Calculated properties

Q: What does AM05 give for MnFeIn4O8 in #216 (remark: not the ground state)?
A: The magnetic moment per atom is 0.65 μ_B/atom.

Q: What does SevenNet-l3i5 (machine-learned potential) give for ScIn2Al2N5 in #160?
A: The formation energy is -0.77 eV/atom.

Task: estimate the GGA-PBEsol result for a sheet of GeTe.
Answer: IP 4.06 eV

Task: estimate the SevenNet-l3i5+D3(BJ) (machine-learned potential) result for SrTiO3 in #99.
Answer: atomic volume 12.0 Å³/atom
Measurements on SrTiO3 (Pm-3m) find a volume of 11.85 Å³/atom (diffraction).

Task: estimate the GGA-PBEsol result for CdFeOS in #160 (-1.5% uniaxial strain along [0001]).
Answer: ⟨vF⟩ 1.796 10⁵ m/s, near-EF spin polarization -57.08 %, maximum local spin moment 3.292 μ_B, E_strained − E_unstrained 0.550 meV per atom and uniaxial normal stress (compression negative) -1.029 GPa

Q: What does GGA-PBE give for hcp Ni in #194?
A: The magnetic moment per atom is 0.64 μ_B/atom.
Measurements on Ni (Fm-3m) find a saturation moment per atom of 0.6 μB (bulk value).

Q: What does PET-OMat-S+D3(BJ) (machine-learned potential) give for CsRbMnH6 in #216 (remark: without LO-TO splitting)?
A: The highest Γ-point phonon frequency is 1688 cm-1.

Task: estimate the GGA-PBE result for moissanite-6H (SiC).
Answer: energy relative to the R3m phase -0.15 meV per atom

Q: What does GGA-PBEsol give for Mg2CrMoO8 in Amm2 (-0.75% uniaxial strain along [100])?
A: The atomic volume is 12.5 Å³/atom.

Q: What does GGA-PBEsol give for CuIn2 in #38 (at 2 GPa)?
A: The a is 4.178 angstrom, the lattice parameter b is 3.038 angstrom, the unit-cell edge length c is 19.62 angstrom, the density is 7.818 g/cc, the average nearest-neighbour interatomic distance is 2.720 angstrom and the distance from indium to the closest atom in its first coordination shell is 2.589 angstrom.

Q: What does r2SCAN meta-GGA give for t-ZrO2 (+1.5% uniaxial strain along [001])?
A: The theoretical bandgap is 4.72 eV.
As measured, unstrained ZrO2 (tetragonal, P42/nmc) has a band gap of 5.8 eV.

Q: What does PET-OMAD-S (machine-learned potential) give for PtBi in #194 (on the lattice of PtSb)?
A: The frequency of the lowest Γ-point optical mode (negative values denote imaginary frequencies) is 87.51 cm-1.